Calculated properties

LaNi2Ge2 (I4/mmm), (100) surface plane, thickness t = 8.3 Å by r2SCAN → calculated band gap Eg 0.00 eV; vs experimental value: bulk LaNi2Ge2 (I4/mmm): band gap 0 eV (a metal, no gap)
H2P2ZrO6 (P-3m1), sheet, 1L nanosheet by PBEsol → electron affinity 2.37 eV
Si3H, neutral H vacancy defect (Vac_H) in a sheet, Si-rich limit, 32-atom supercell by MACE-MPA-0+D3(BJ) (machine-learned potential) → formation energy E_f 0.90 eV
rock-salt BaTe (Fm-3m), (110) surface, 4.9 Å film by HSEsol → calculated direct gap Eg,dir 3.145 eV
α-quartz SiO2 (P3221), (0001) surface, 9.1 Å film by PBEsol → ionization potential (IP) 8.37 eV; vs experimental value: SiO2 (amorphous): ionisation energy 9.4 eV
CoWMo2Si8 (Immm) by r2SCAN → ΔEf -0.25 eV/atom
TaNbC2 (P-6m2), S substitutional on C (S_C) (next to 3 Nb and 2 Ta), site fraction 1/16 by revPBE → density of states within about 0.4 eV of the Fermi energy 0.429 states/eV per atom
ZrTiHf2C2N2 (P4/mmm), neutral Ti vacancy defect (Vac_Ti), 32-atom supercell by PBEsol → density of states within about 0.4 eV of the Fermi energy 0.206 states/eV per atom